* C6H18Cr2N12 [R-3], -1.6% uniaxial strain along [1-100]: HSE06 hybrid DFT calculated band gap Eg 4.67 eV
* In2Ga3AlAs6 [C2], C2 order with 36% unlike pairs: DFT (PBEsol) calculated band gap Eg 0.21 eV
* MgIn2HfO6 [R-3]: HSE06 hybrid DFT mean atomic volume 12.4 A^3/atom
* rubidium lithium molybdate [P31c], +1% equibiaxial strain in (0001): r2SCAN meta-GGA (remark: doubtful) reciprocal of the direction-averaged inverse hole effective mass 3.760 mₑ
* magnesium telluride [F-43m]: PET-OMat-S+D3(BJ) (machine-learned potential) energy difference ΔE with respect to the P-3m1 phase -43.69 meV/atom
* InSnO3 [P-31m]: HSE06 hybrid DFT calculated band gap Eg 2.24 eV
* SrCa2Ni9 [R-3m]: OFR2 (remark: doubtful: the average over energy may be far from the value at the Fermi level itself, and can even change the other way) D(E) averaged from about 0.4 eV below to about 0.4 eV above EF 1.030 states/eV per atom
* C20H18 [C2], at 4.5 GPa: GLLB-SC calculated Eg (direct) 4.332 eV
* Ga5Al3N8 [Amm2]: r2SCAN meta-GGA reciprocal of the direction-averaged inverse hole effective mass 0.573 mₑ
* ZnZr [Pm-3m]: r2SCAN meta-GGA mean atomic volume 18.4 A^3/atom [lab value: volume 18.56 Å³/atom (diffraction)]
* CaInZnSi2 [I-4m2]: HISS mean atomic volume 21.0 A^3/atom
* MgHf3N4 [Pm-3m]: TM mean atomic volume 11.2 A^3/atom